crystal; space group; functional; result; measured
mercury magnesium sulfide Hg2Mg3S5; R3m; PET-OMat-S (machine-learned potential); "c44 16.40 GPa; isotropic Poisson ratio (VRH) 0.347; polycrystalline longitudinal sound velocity 4.241 km/s; transverse elastic wave velocity in the polycrystal 2.054 km/s; Debye temperature from elastic constants 236.4 K"; -
barium thallium niobium oxide Ba2TlNbO6; I4/m; SevenNet-0 (machine-learned potential); "c44 25.32 GPa; isotropic Poisson ratio (VRH) 0.367; polycrystalline longitudinal sound velocity 4.775 km/s; transverse elastic wave velocity in the polycrystal 2.187 km/s; Debye temperature from elastic constants 293.8 K"; -
BiGaSeO6; P312; PET-OMat-S (machine-learned potential); "c44 69.70 GPa; isotropic Poisson ratio (VRH) 0.297; polycrystalline longitudinal sound velocity 5.816 km/s; transverse elastic wave velocity in the polycrystal 3.125 km/s; Debye temperature from elastic constants 447.9 K"; -
ScPdCuSn; F-43m; GGA-PBEsol; "c44 67.46 GPa; isotropically averaged Drude plasma energy 4.266 eV; mean ρ0 × λ over crystal directions 15.58 10⁻¹⁶ Ω m²; isotropic Poisson ratio (VRH) 0.384"; -
barium silver phosphide BaAgP; P-6m2; PET-OMAD-S (machine-learned potential); "c44 21.32 GPa; isotropic Poisson ratio (VRH) 0.275; polycrystalline longitudinal sound velocity 3.845 km/s; transverse elastic wave velocity in the polycrystal 2.143 km/s; Debye temperature from elastic constants 242.0 K"; -
CdZn5Se3Te3; P3m1; PET-OMAD-S (machine-learned potential); "c44 18.24 GPa; isotropic Poisson ratio (VRH) 0.318; polycrystalline longitudinal sound velocity 3.780 km/s; transverse elastic wave velocity in the polycrystal 1.952 km/s; Debye temperature from elastic constants 219.4 K"; -
KCdSb; P63/mmc; PET-OMat-S (machine-learned potential); "c44 7.53 GPa; isotropic Poisson ratio (VRH) 0.234; polycrystalline longitudinal sound velocity 2.987 km/s; transverse elastic wave velocity in the polycrystal 1.761 km/s; Debye temperature from elastic constants 175.1 K"; KCdSb (tetragonal, P4/nmm): longitudinal speed of sound 2.688 km/s (ceramic, 300 K, ultrasonic echometer), transverse speed of sound 1.565 km/s (ceramic, 300 K, ultrasonic echometer)
In4GaAs4Sb; I-4m2; PET-OMAD-S (machine-learned potential); "c44 31.83 GPa; isotropic Poisson ratio (VRH) 0.301; HV (empirical estimate) 3.629 GPa; polycrystalline longitudinal sound velocity 3.887 km/s; transverse elastic wave velocity in the polycrystal 2.076 km/s; Debye temperature from elastic constants 226.5 K"; -
Hg5 S3 Se1 Te1; R3m; MACE-MPA-0 (machine-learned potential); "c44 11.94 GPa; isotropic Poisson ratio (VRH) 0.350; polycrystalline longitudinal sound velocity 2.869 km/s; transverse elastic wave velocity in the polycrystal 1.378 km/s; Debye temperature from elastic constants 148.7 K"; -
KSbS2; P-3m1; PET-OMAD-S+D3(BJ) (machine-learned potential); "c44 28.56 GPa; isotropic Poisson ratio (VRH) 0.278; polycrystalline longitudinal sound velocity 4.473 km/s; transverse elastic wave velocity in the polycrystal 2.479 km/s; Debye temperature from elastic constants 283.2 K"; -
Mg4Cu2In intermetallic; R-3m; PET-MAD-S 1.6 (machine-learned potential); "c44 17.75 GPa; isotropic Poisson ratio (VRH) 0.400; polycrystalline longitudinal sound velocity 3.869 km/s; transverse elastic wave velocity in the polycrystal 1.582 km/s; Debye temperature from elastic constants 202.0 K"; -
In4 P3 Sb1; R3m; optPBE-vdW; "c44 20.86 GPa; isotropic Poisson ratio (VRH) 0.292; HV (empirical estimate) 3.578 GPa; polycrystalline longitudinal sound velocity 4.104 km/s; transverse elastic wave velocity in the polycrystal 2.223 km/s; Debye temperature from elastic constants 239.9 K"; -
tin zinc sulfide SnZnS2; R-3m; MACE-MPA-0 (machine-learned potential); "c44 28.75 GPa; isotropic Poisson ratio (VRH) 0.414; polycrystalline longitudinal sound velocity 4.131 km/s; transverse elastic wave velocity in the polycrystal 1.586 km/s; Debye temperature from elastic constants 195.5 K"; -
Cd4SSe2Te; R3m; Stillinger-Weber (force field); "c44 27.06 GPa; isotropic Poisson ratio (VRH) 0.265; polycrystalline longitudinal sound velocity 3.977 km/s; transverse elastic wave velocity in the polycrystal 2.249 km/s; Debye temperature from elastic constants 244.1 K"; -
zinc hafnium nitride ZnHfN2; I4_1/amd; PET-OMat-S (machine-learned potential); "c44 103.0 GPa; isotropic Poisson ratio (VRH) 0.285; polycrystalline longitudinal sound velocity 5.547 km/s; transverse elastic wave velocity in the polycrystal 3.040 km/s; Debye temperature from elastic constants 445.8 K"; -
Bi1 In6 P3 Sb2; P3m1; PET-OMat-S (machine-learned potential); "c44 16.65 GPa; isotropic Poisson ratio (VRH) 0.305; polycrystalline longitudinal sound velocity 3.529 km/s; transverse elastic wave velocity in the polycrystal 1.868 km/s; Debye temperature from elastic constants 196.0 K"; -